First-principles data

crystal  space group  system  theory  remark  V/N [Å³ per atom]  lab value
Al3Ga5As8  R3m, rhombohedral  -  r²SCAN  -  22.8  -
Hg3CdS2Te2  R3m, rhombohedral  -1% uniaxial strain along [1-100]  MACE-MPA-0 (machine-learned potential)  -  31.9  -
nickel disulphide  R-3m, rhombohedral  -  HSE06+D3(BJ)  doubtful: it relaxed to a cell whose proportions differ from the given one's by over 8%  17.6  NiS2 (Pa-3): volume 15.24 Å³/atom (135 K, diffraction)
Hf12Te3S  P1, triclinic  +2.4% biaxial strain in the (001) plane  PBEsol  -  21.3  -
TiAlMo5  Fmm2  -  HSE12  -  15.4  -
YSb2O4Cl  P4/mmm, tetragonal  -  HSE06  -  15.5  -
Ag6CuSb2  P-62m, hexagonal  -  r²SCAN  -  19.7  -
HgCu2Au  I-4m2, tetragonal  -  WC  -  15.1  -
SeO2Cl2  Fdd2  at 2 GPa  HSE06+D3  -  20.9  -
Co2Hf2SiGe3  Amm2, orthorhombic  -  PET-OMat-S (machine-learned potential)  -  15.6  -
Co2Pt2Ni3Al7  P4/mmm  -1% biaxial strain in the (001) plane  SevenNet-0 (machine-learned potential)  -  12.7  -
CoTaS2  P21/c, monoclinic  at 6 GPa  r²SCAN+D3(BJ)  doubtful  15.7  -
PbAg2Te3  Cmc21, orthorhombic  -  SevenNet-0 (machine-learned potential)  -  36.4  -
GaCoFeV  P42/mmc, tetragonal  -  MACE-MPA-0 (machine-learned potential)  -  11.8  -
SrCaPd2Sn4Si2  C2  -  PBEsol  -  22.9  -
ZrHfC2  P3m1, trigonal  -  r²SCAN  -  12.8  -
AuCaAs  I41md, tetragonal  -  PET-OMAD-S (machine-learned potential)  -  22.5  -
fcc elemental chromium  -  -  r²SCAN-L  -  11.6  volume 12.46 Å³/atom (diffraction)
niobium monoarsenide  I41md, tetragonal  -2.25% uniaxial strain along [110]  LAK  -  17.9  unstrained NbAs (I41md): volume 17.39 Å³/atom (diffraction)
SiSn  I-4, tetragonal  -0.8% biaxial strain in the (001) plane  HSE06  -  26.5  -
Sc2Ti2Ir3  R-3m  +3% uniaxial strain along [1-100]  r²SCAN  -  17.7  -
GeSSe  P2  -  HSE06+D3(BJ)  -  23.4  -
Y2AsSb  P3m1  -  PET-MAD-S 1.6 (machine-learned potential)  -  27.7  -
Ca2FeBiO6  C2/m  -  PBEsol  not the ground state; doubtful  12.4  -